- NiAs-type NiTe (space group P63/mmc), -1.5% biaxial strain in the (0001) plane, other dimensions held: DFT-LDA calculated E_gap 0.00 eV
- Zr3CN2 (space group P-3m1), -1.5% biaxial strain in the (11-20) plane: DFT (PBE) calculated E_gap 0.00 eV
- wolframite-type ScNbO4 (space group P2/c), +1% biaxial strain in the (001) plane: DFT (PBEsol) calculated E_gap 3.51 eV [expt.: unstrained ScNbO4 (monoclinic wolframite-type, P2/c): band gap = 4.8 eV (powder, UV-vis diffuse reflectance)]
- Y₂ScAlO₆ (space group P6̄m2), under biaxial strain of +1% in the (0001) plane: DFT (PBEsol) calculated E_gap 3.16 eV
- westerveldite (FeAs), under biaxial strain of +0.8% in the (001) plane: DFT (PBEsol) calculated E_gap 0.00 eV [expt.: unstrained FeAs (Pnma): band gap = 0 eV (metallic, no gap)]
- zincochromite (ZnCr₂O₄), under biaxial strain of +2.4% in the (001) plane, other dimensions fixed: r²SCANh (remark: not the ground state) calculated E_gap 3.64 eV
- Au₂PdInSn₄ (space group P2/m), under biaxial strain of +1.5% in the (001) plane: SCAN calculated E_gap 0.00 eV
- YScAl2O6 (space group P-3m1): DFT (PBEsol) calculated E_gap 3.86 eV